| formula | symmetry | system | experimental value | method | remark | result |
|---|---|---|---|---|---|---|
| tetragonal Al8Cu4Sc | No. 139 | - | - | r²SCAN | - | volumetric mass density 4.515 g/cm^3; ⟨dNN⟩ 2.596 angstrom; unit cell dimension a 8.665 angstrom; c-axis length 5.046 angstrom; mean distance d_avg of the 20 nearest atoms from the Sc site 3.183 angstrom |
| rhombohedral Ge3N8Si3 | No. 166 | - | - | LAK | - | calculated bandgap 3.6 eV |
| orthorhombic GaO8ScTa2 | No. 44 | at 7.5 gigapascals | - | PBE | - | unit cell dimension a 6.599 angstrom; lattice parameter b 6.661 angstrom; c-axis length 6.176 angstrom; volumetric mass density 7.396 g/cm^3; ⟨dNN⟩ 1.969 angstrom; minimum first-shell distance around Ta 1.929 angstrom |
| MgCo2O3 | Cmc21 | - | - | PBEsol | - | volumetric mass density 4.805 g/cm^3; ⟨dNN⟩ 1.899 angstrom; unit cell dimension a 3.187 angstrom; lattice parameter b 16.18 angstrom; c-axis length 5.100 angstrom; mean distance d_avg of the 4 nearest atoms from the Co site 1.949 angstrom |
| rhombohedral bismuth(III) sulfide (Bi2S3) | No. 166 | - | Bi2S3 (Pnma): Young's modulus 41.5 GPa | LDA | - | G_VRH 29.85 GPa; VRH Young's modulus 74.21 GPa; C11 107.7 GPa; C12 30.61 GPa; C13 30.54 GPa |
| hexagonal N6Nb5Ti | No. 187 | - | - | PET-MAD-S 1.6 (machine-learned potential) | - | B0 236 GPa |
| altaite (lead telluride) | - | biaxially strained by +1% in the (001) plane, cell otherwise fixed | unstrained PbTe (Fm-3m): refractive index 5.66 (at 10000 nm, 300 K); unstrained PbTe (NaCl type, Fm-3m): electronic permittivity 32.8 (300 K) | PBEsol | doubtful | mean high-frequency relative permittivity 29.30; directionally averaged long-wavelength refractive index 5.413 |
| Y2TlAs3 | P-6m2 | - | - | PBEsol | - | volumetric mass density 6.832 g/cm^3; ⟨dNN⟩ 2.880 angstrom; unit cell dimension a 4.062 angstrom; c-axis length 10.32 angstrom; mean distance d_avg of the 6 nearest atoms from the Tl site 2.938 angstrom |
| triclinic K2Ni3O14Si5 | No. 2 | - | - | PBE+U | - | max. atomic spin moment ms 1.780 Bohr magnetons |
| zinc blende aluminum phosphide | No. 216 | under +2.25% shear between [110] and [001] | unstrained AlP (F-43m): smallest direct gap 3.56 eV (300 K) | GW (G0W0 from PBE) | - | calculated minimum direct band gap 3.961 eV |
| Ba2ZrTiO6 | Amm2 | - | - | PBE0 | - | calculated minimum direct band gap 5.346 eV |
| 2H-cuprous aluminate | No. 194 | - | - | GW (G0W0 from PBEsol) | - | calculated minimum direct band gap 3.100 eV |
| rhombohedral Au3Be3HgMn | No. 146 | biaxially strained by +3% in the (0001) plane, cell otherwise fixed | - | PBEsol | - | net spin moment 0.0 μ_B/atom |
| scheelite-type sodium perrhenate | - | - | - | PBEsol | - | average volume per atom 14 Å3/atom |
| RuCoSi4 | R-3m | - | - | PBEsol | - | N(E) within ~0.2 eV of EF 0.354 states/eV per atom |
| LuInGaAlO6 | Cm | +1.2% uniaxial strain along [010] | - | PET-OMAD-S (machine-learned potential) | - | strain energy Es 0.740 meV/atom; stress along the uniaxial loading direction (positive for tension) 1.706 GPa |